Q: What does RPBE give for CuB2O4 (#122)?
A: The total (electronic + ionic) dielectric constant is 8.
In experiments on it, the static permittivity is 5.3 (tetragonal, ceramic, 293 K, terahertz time domain spectroscopy).

Task: estimate the r²SCAN+D4 result for lime (CaO).
Answer: total (electronic + ionic) dielectric constant 14
Experimentally, it has a static permittivity of 12 (NaCl type).

Q: What does r²SCANh give for cubic BAs (F-43m)?
A: The total (electronic + ionic) dielectric constant is 9.

Task: estimate the r²SCAN+U, with HSE06's ε∞ result for perovskite KCoF3 (remark: with the DFT code's ε∞).
Answer: total (electronic + ionic) dielectric constant 7
Measurements on it find a static permittivity of 7.04 (capacitance at 100 kHz).

Task: estimate the B3LYP result for alpha-CsCl (Pm-3m).
Answer: total (electronic + ionic) dielectric constant 10
Measurements on it find a static permittivity of 7.2 (infrared reflectivity oscillator fit).

Task: estimate the PBEsol result for stibnite (Sb2S3).
Answer: total (electronic + ionic) dielectric constant 71
As measured, it has a static permittivity of 15 (stibnite, in the basal plane, 298 K, at 1 kHz).

Q: What does PBE+D3 give for BaCuB2O5 (C2)?
A: The total (electronic + ionic) dielectric constant is 9.
As measured, it has a static permittivity of 7.3 (ceramic, microwave frequency).

Q: What does LDA give for rock-salt SrS (#225)?
A: The total (electronic + ionic) dielectric constant is 11.
In experiments on SrS (Fm-3m), the static permittivity is 9.4.

Task: estimate the PBE result for chalcocyanite (CuSO4).
Answer: total (electronic + ionic) dielectric constant 12
Experiment gives it a static permittivity of 10.3 (298 K).

Q: What does RPBE give for scheelite CaWO4?
A: The total (electronic + ionic) dielectric constant is 13.
In the lab, it shows a static permittivity of 10.7 (powder, microwave permittivity measurement).

Q: What does PBE0 give for rutile MgF2 (#136)?
A: The total (electronic + ionic) dielectric constant is 5.
Measurements on it find a static permittivity of 5 (bulk value).

Task: estimate the r²SCAN, with HSE06's ε∞ result for Mn4Nb2O9 (#165).
Answer: total (electronic + ionic) dielectric constant 19
Experimentally, it has a static permittivity of 16 (ordered corundum-type, ceramic, at microwave frequencies).

Q: What does r²SCAN0 give for BeAlSiO4(OH) (P21/c)?
A: The total (electronic + ionic) dielectric constant is 6.
Measurements on BeAlSiO4(OH) (P21/c) find a static permittivity of 6.64 (a mean over directions, by parallel-plate capacitance, on a single crystal).

Q: What does HSE06+D3 give for rock-salt BaSe (Fm-3m)?
A: The total (electronic + ionic) dielectric constant is 12.
Experiment gives it a static permittivity of 10.7.

Q: What does r²SCAN+rVV10 give for orthorhombic PbHfO3 (#55)?
A: The total (electronic + ionic) dielectric constant is 86.
When it is measured, the static permittivity is 390 (300 K, at 100 kHz).

Task: estimate the r²SCAN+D3, with HSE06's ε∞ result for trirutile NiTa2O6.
Answer: total (electronic + ionic) dielectric constant 29
Experiment gives NiTa2O6 (P42/mnm) a static permittivity of 25 (ceramic, at microwave frequencies).

Q: What does r²SCAN+D3 give for 8H hexagonal perovskite LiBa4Ta3O12?
A: The total (electronic + ionic) dielectric constant is 34.
In experiments on LiBa4Ta3O12 (8H), the static permittivity is 28 (polycrystal, 298 K).

Task: estimate the PBE+D3 result for CaV2O6 (#12).
Answer: total (electronic + ionic) dielectric constant 13
When CaV2O6 (C2/m) is measured, the static permittivity is 10.2 (powder, microwave dielectric measurement).

Task: estimate the r2SCAN result for hexagonal perovskite Ba5Nb4O15.
Answer: total (electronic + ionic) dielectric constant 69
Experiment gives it a static permittivity of 42 (powder, microwave dielectric resonator).

Task: estimate the r²SCAN+rVV10 result for scheelite-type BaWO4.
Answer: total (electronic + ionic) dielectric constant 9
Experiment gives it a static permittivity of 8.1 (scheelite, ceramic, microwave frequency).

Task: estimate the r2SCAN result for LiNb3O8 (#14).
Answer: total (electronic + ionic) dielectric constant 34
In the lab, it shows a static permittivity of 34 (ceramic, at microwave frequency).

Q: What does HSE06+D3 give for BaZnP2O7 (#2)?
A: The total (electronic + ionic) dielectric constant is 9.

Q: What does r2SCAN give for SrGa2S4 (#70)?
A: The total (electronic + ionic) dielectric constant is 9.
Experimentally, SrGa2S4 (Fddd) has a static permittivity of 14 (orthorhombic).

Q: What does r2SCAN give for perovskite KMgF3 (#221)?
A: The total (electronic + ionic) dielectric constant is 6.
When it is measured, the static permittivity is 5.39 (single crystal, infrared reflectivity at room temperature).

Task: estimate the r²SCAN+U+rVV10, with HSE06's ε∞ result for CdCl2-type NiI2 (remark: with the DFT code's ε∞).
Answer: total (electronic + ionic) dielectric constant 7
When it is measured, the static permittivity is 6.2 (along c, infrared reflectivity).

Q: What does r²SCAN+rVV10 give for Li2MoO4 (#148)?
A: The total (electronic + ionic) dielectric constant is 5.
In the lab, it shows a static permittivity of 5.5 (ceramic, at microwave frequency).

Q: What does PBE give for BiMn2O5 (#55)?
A: The total (electronic + ionic) dielectric constant is 31.

Task: estimate the PBE+D3 result for zinc-blende ZnS.
Answer: total (electronic + ionic) dielectric constant 9
When it is measured, the static permittivity is 8.9 (300 K, oscillator fit to infrared reflectivity).

Q: What does HSEsol give for ceria (CeO2)?
A: The total (electronic + ionic) dielectric constant is 26.
In experiments on it, the static permittivity is 26 (bulk).

Q: What does HSE06+D3 give for LiMgVO4 (#63)?
A: The total (electronic + ionic) dielectric constant is 9.
Experimentally, it has a static permittivity of 9.1 (microwave dielectric measurement).

Task: estimate the HSEsol result for BaSi2O5 (#62).
Answer: total (electronic + ionic) dielectric constant 8
As measured, it has a static permittivity of 6.7 (polycrystal, 92% dense, Hakki-Coleman resonator).

Q: What does PBE+D3 give for LiMnPO4 (Pnma) (remark: D3 may have made this false)?
A: The total (electronic + ionic) dielectric constant is 10.